At the r2SCAN+rVV10 level, Sc3GeSe2 (C2/m) shows a cell volume per atom of 20.5 Å^3/atom. According to r2SCAN+rVV10, ScBiO4 (I41md) has a cell volume per atom of 12.8 Å^3/atom. At the DFT (r2SCAN) level, Y16Hf4N20Cl (P1) (no spin) shows a cell volume per atom of 14.1 Å^3/atom. According to HSEsol, Al4In4Cu8OTe15 (P1) has a cell volume per atom of 27.3 Å^3/atom. At the DFT (r2SCAN) level, CdAs2 (P43212) shows a cell volume per atom of 27.4 Å^3/atom. At the DFT (r2SCAN) level, Sr2SiS4 (P21) shows a cell volume per atom of 24.8 Å^3/atom. At the BEEF-vdW level, In4Au2La (Pnma) shows a cell volume per atom of 24.9 Å^3/atom. As measured, it has a volume of 22.74 Å³/atom (293 K, diffraction). According to DFT (r2SCAN), NbMoSi4 (P2) has a cell volume per atom of 13.9 Å^3/atom. According to DFT (r2SCAN), HfCu (Cmcm) has a cell volume per atom of 16.8 Å^3/atom. According to DFT (r2SCAN), Ni5Fe (C2/m) has a cell volume per atom of 10.7 Å^3/atom. At the hybrid DFT (HSE06) level, Ta7LaO19 (P-6c2) shows a cell volume per atom of 12.5 Å^3/atom. According to r2SCAN+rVV10, ZnOsSc2 (P4/mmm) has a cell volume per atom of 17.4 Å^3/atom. At the r2SCAN+rVV10 level, Sn2OF2 (C2/m) shows a cell volume per atom of 18.0 Å^3/atom. When Sn2OF2 (C2/m) is measured, the volume is 18.87 Å³/atom (diffraction). At the r2SCAN+rVV10 level, Ho4SnSe3 (I4/mmm) shows a cell volume per atom of 24.6 Å^3/atom. According to DFT (r2SCAN), TmYPd (Pnma) has a cell volume per atom of 24.6 Å^3/atom. At the rev-vdW-DF2 level, In3Te4 (R-3m) shows a cell volume per atom of 31.1 Å^3/atom.